First-principles data

[r2SCAN meta-GGA] hexagonal Cd2MgS3 (P6_3mc, No. 186): theoretical smallest direct gap = 1.933 eV
[HSE06@PBE] rhombohedral ordered Mg0.5Zn0.5O (R3m, No. 160), +1.6% biaxial strain in the (0001) plane: theoretical smallest direct gap = 3.406 eV [expt.: Mg0.5Zn0.5O (alloy, P63mc): band gap 4.5 eV (film)]
[PBE+rVV10L] rhombohedral Cd2GeO6Si (R-3, No. 148): theoretical smallest direct gap = 1.859 eV
[r2SCAN meta-GGA] cubic BaCdFeH6 (F-43m, No. 216): theoretical smallest direct gap = 1.902 eV
[HSE06@PBE] tetragonal NaNbO6Sb2 (P4mm, No. 99): theoretical smallest direct gap = 2.300 eV
[HSE06 hybrid DFT] trigonal ordered CdS0.5Te0.5 (P3m1, No. 156), +1% uniaxial strain along [11-20]: theoretical smallest direct gap = 0.848 eV
[DFT (PBE)] Si2N2O (Cmc21), -2.4% biaxial strain in the (010) plane: theoretical smallest direct gap = 5.289 eV
[PBE0] monoclinic ordered Ge0.5Si0.5O2 (P2_1, No. 4): theoretical smallest direct gap = 6.664 eV
[r2SCAN0] orthorhombic CaH8Mg3 (Immm, No. 71): theoretical smallest direct gap = 5.646 eV
[B3LYP] In3GaN4 (P-43m): theoretical smallest direct gap = 1.247 eV
[HSE06 hybrid DFT] Pb2HfZrO6 (Pmm2), on the lattice of Pb2HfTiO6: theoretical smallest direct gap = 3.780 eV
[HSE06@PBE] orthorhombic AuKNa2O2 (Imm2, No. 44): theoretical smallest direct gap = 1.815 eV
[r2SCAN+D4] orthorhombic Bi4BrCl3O4 (Amm2, No. 38): theoretical smallest direct gap = 2.904 eV
[HSE06 hybrid DFT] orthorhombic O6Pb2SnTi (Amm2, No. 38): theoretical smallest direct gap = 3.204 eV
[rev-vdW-DF2] monoclinic Cl4Hf (P2/c, No. 13): theoretical smallest direct gap = 3.874 eV
[HSE06 hybrid DFT] cubic NbO3Rb: theoretical smallest direct gap = 3.000 eV
[HSE06 hybrid DFT] LiGaS2 (P-3m1), -1.5% biaxial strain in the (0001) plane: theoretical smallest direct gap = 2.950 eV [expt.: unstrained LiGaS2 (Pna21): band gap 4.15 eV]
[DFT (PBEsol)] orthorhombic MoO9W2 (Cmmm, No. 65): theoretical smallest direct gap = 1.010 eV
[r2SCAN meta-GGA] trigonal As2CaCd2 (P-3m1, No. 164): theoretical smallest direct gap = 0.758 eV
[DFT (PBE)] cubic BaO6PbTi2 (Fm-3m, No. 225), at 16 GPa: theoretical smallest direct gap = 2.063 eV
[DFT-LDA] corundum-type In2O3 (R-3c, No. 167), +1.5% shear strain between [1-100] and [0001]: theoretical smallest direct gap = 1.185 eV [expt.: In2O3 (Ia-3): optical gap 3.75 eV (undoped)]
[DFT (PBEsol)] tetragonal CaTiO3 (I4/mcm), -2% uniaxial strain along [110]: theoretical smallest direct gap = 2.303 eV [expt.: unstrained CaTiO3 (orthorhombic perovskite, Pnma): smallest direct gap 3.5 eV (Gamma-Gamma, approximate)]
[PBE0] rhombohedral ordered LiCl0.8Br0.2 (R-3m, No. 166): theoretical smallest direct gap = 7.241 eV
[HSE06 hybrid DFT] ordered In0.5Ga0.5Te, freestanding sheet: theoretical smallest direct gap = 2.176 eV
[r2SCAN meta-GGA] Hf2S4Se2Zr, freestanding sheet, +3.2% uniaxial strain along a shortest lattice vector, other dimensions held: theoretical smallest direct gap = 1.578 eV
[HSE06 hybrid DFT] tetragonal O6Pb2TiZr (P4mm, No. 99): theoretical smallest direct gap = 3.820 eV
[HSEsol] CuAu-I ordered In0.5Ga0.5As (P-4m2, No. 115): theoretical smallest direct gap = 0.607 eV [expt.: In0.5Ga0.5As (alloy, F-43m): band gap 0.81 eV]
[HSE06+D3(BJ)] tetragonal ordered Na0.8Li0.2F (I4/mmm, No. 139): theoretical smallest direct gap = 8.239 eV
[RPBE] CuBiPCl (R3m), at 1 GPa: theoretical smallest direct gap = 0.755 eV
[HSE06+D3(BJ)] hexagonal BrCl2Na3 (P-6m2, No. 187), +3% biaxial strain in the (0001) plane: theoretical smallest direct gap = 5.231 eV
[GW (G0W0@PBE)] tetragonal O2Zr, +4.5% shear strain between [001] and [100]: theoretical smallest direct gap = 5.610 eV [expt.: O2Zr (tetragonal, P42/nmc): smallest direct gap 5.87 eV (film, nanostructure, 5 nm layers in Al2O3 nanolaminate, Al2O3 absorption subtracted, optical transmission and reflection)]
[GW (G0W0@PBE)] GaAlPAs (Pmm2): theoretical smallest direct gap = 2.088 eV